Computed values

r2SCAN predicts that the (110) surface of rutile SnO2 (P42/mnm) (6.8 Å film) has an E$_{vac}$ − E$_{VBM}$ of 8.1 eV. When SnO2 (rutile, P42/mnm) is measured, the ionisation energy is 8.5 eV.
PBEsol gives the (11-20) CdPbTe$_{2}$ surface (R-3m, no. 166) (4.4 Å film) a calculated bandgap of 1.0 eV.